Calculated properties

Within PET-OMAD-S (machine-learned potential), Sn₃HfO₈ (P2) is found to have a volume of 12.0 Å³ per atom.
Ca2HfNb3Ir4 (C222) (at 2 GPa) was studied in PET-OMat-S (machine-learned potential), where its volume equals 21.0 Å³ per atom.
In₃Ni₄Y₂ (P3̄m1) was studied in SevenNet-l3i5 (machine-learned potential), where its volume equals 18.0 Å³ per atom.
Within rev-vdW-DF2, Pt₂ZrS₆ (C2/m) (-1% uniaxial strain along [010]) is found to have a volume of 19.8 Å³ per atom.
Within AM05, Al₃OsHf₂ (P6₃/mmc) is found to have a volume of 16.4 Å³ per atom.
Within PET-OMat-S (machine-learned potential), MnY₂S₄ (Fd3̄m) (+1% uniaxial strain along [001]) is found to have a volume of 24.4 Å³ per atom.
Within r2SCAN+D3(BJ), C3Te8 (P-1) (at 1 GPa) is found to have a volume of 27.9 Å³ per atom.
Within LDA, ZnCdSSe (R3m) is found to have a volume of 22.5 Å³ per atom.
SbSe₂ (C2/m) (+2% biaxial strain in the (001) plane) was studied in r2SCAN+D3(BJ), where its volume equals 29.1 Å³ per atom.
ZnV₄C₂As (P6̄m2) (+0.75% uniaxial strain along [11-20]) was studied in r2SCAN, where its volume equals 11.9 Å³ per atom.
Within r2SCAN, ordered Na₀.₂₅Li₀.₇₅O (P1̄) (P-1 order with 44% unlike pairs) (remark: doubtful: the cells may differ in a second way, such as a distortion that only some of them made, so their differences needn't come from the stated change) is found to have a volume of 9.9 Å³ per atom.
Within r2SCAN, Ag₂Au₅Mg (I4/mmm) (-0.75% biaxial strain in the (100) plane) is found to have a volume of 17.3 Å³ per atom.
Ag2SiSeTe2 (Cmc21) (-1.6% biaxial strain in the (100) plane) was studied in PET-OMat-S+D3(BJ) (machine-learned potential), where its volume equals 27.3 Å³ per atom.
SnHf₂O (Fdd2) (at 4 GPa) was studied in r2SCAN, where its volume equals 17.7 Å³ per atom.
Au₂CaSrF₈ (I422) was studied in PBEsol, where its volume equals 15.0 Å³ per atom.
orthorhombic SRO was studied in HSE06, where its volume equals 12.0 Å³ per atom. Experimentally, it has a volume of 12.08 Å³/atom (diffraction).